## C15 Fe2Zr
r2SCAN meta-GGA results
magnetic moment: 1.19 μB/atom
experiment: saturation moment per atom 1.04 μB (cubic Laves, polycrystal, 4.2 K, saturation magnetization)

## AlB2-type YSi2
HSE06 hybrid DFT results
volume: 18.9 Å³/atom
experiment: volume 17.71 Å³/atom (diffraction)

## scheelite-type MoSrO4 (I41/a, tetragonal)
r²SCAN0 results
static dielectric constant: 8.9
experiment: static permittivity 9.49 (ceramic, microwave frequency)

## tetragonal Na3PS4
RPBE results
highest phonon at Γ with LO-TO splitting: 535 cm⁻¹

## chalcopyrite ZnSiAs2 (I-42d, tetragonal), geometry: r2SCAN-rVV10
r2SCAN meta-GGA results
remark: of the electrons alone, at long wavelengths
refractive index: 3.31
birefringence: 0.0325
experiment: refractive index 3.19 (chalcopyrite, at 10600 nm)

## B2 NiAl (Pm-3m)
AM05 results
elastic constant C33: 230 GPa
elastic constant C44: 130 GPa
elastic constant C66: 130 GPa
experiment: C44 116 GPa

## Pb3B3O10N (Pnma, orthorhombic)
DFT (PBE) results
volume: 14.6 Å³/atom
experiment: volume 13.46 Å³/atom (293 K, diffraction)

## spinel Fe2MnO4
rVV10 results
formation energy: -1.49 eV/atom
experiment: formation enthalpy -292.8 kcal/mol (spinel, 298 K, galvanic cell EMF)

## scheelite-type MoCaO4 (I41/a, tetragonal)
BLYP results
remark: the highest of several in any direction
LO phonon at Γ: 867 cm⁻¹

## KAl3S2O14H6 (R-3m, rhombohedral)
r²SCAN+rVV10, Reuss's bound, as under hydrostatic pressure results
bulk modulus: 63 GPa

## fluorite CaF2
r²SCAN+rVV10 results
highest phonon at Γ with LO-TO splitting: 483 cm⁻¹
LO phonon at Γ: 483 cm⁻¹
experiment: zone-centre LO phonon 463 cm⁻¹ (fluorite, 298 K)

## In2Te3 (Imm2)
HSE06+D3 results
calculated least direct gap: 1.03 eV
experiment: In2Te3 (F-43m): smallest direct gap 1.14 eV (298 K)

## alpha-Na2B4O7
PET-OMat (a learned potential that was trained on PBE), at its own relaxed structure and not DFT's results
volume: 11.8 Å³/atom
experiment: volume 10.13 Å³/atom (diffraction)

## Cd12Ge17B8O58 (P-4, tetragonal)
optB86b-vdW results
calculated band gap: 1.96 eV
experiment: Cd12Ge17B8O58 (phase not stated): band gap 4.27 eV (powder)

## Fe3Al (Fm-3m)
vdW-DF3-opt2 results
formation energy: -0.19 eV/atom
experiment: formation enthalpy -78 kJ/mol (assessed experimental data)

## B20 CoSi (P213, cubic)
r2SCAN meta-GGA results
isotropic shear modulus: 134 GPa
isotropic Young's modulus: 341 GPa
elastic constant C11: 424 GPa
elastic constant C12: 162 GPa
elastic constant C13: 162 GPa
elastic constant C33: 424 GPa
experiment: C11 345.3 GPa (single crystal, 300 K), C12 131.3 GPa (single crystal, 300 K)